Calculated properties

According to r²SCAN, Sc6MnNi [Fm-3m] has a highest magnetic moment on any atom of 3.99 Bohr magnetons, a μ_0M of 0.04 T, a magnitude of the spin polarization at the Fermi level of 18 % and an energy advantage of parallel spin alignment over the best alternative arrangement of 100 meV per magnetic atom.
According to r²SCAN, ZrTi2Ni [Cmcm] has a volume of 16.9 Å³ per atom.
Experiment gives MnTiO3 (R-3) a volume of 10.89 Å³/atom (diffraction). According to r2SCAN+U, MnTiO3 [R3c] has a volume of 10.8 Å³ per atom.
According to r²SCAN, Cu2NiIn [P4mm] has a mass density of 9.29 g cm⁻³, a decomposition energy ΔE_d (compound minus competing phases) of 134 meV atom⁻¹, a cohesive energy per atom of 3.69 eV per atom and a DOS(E_F) of 0.45 per eV per atom.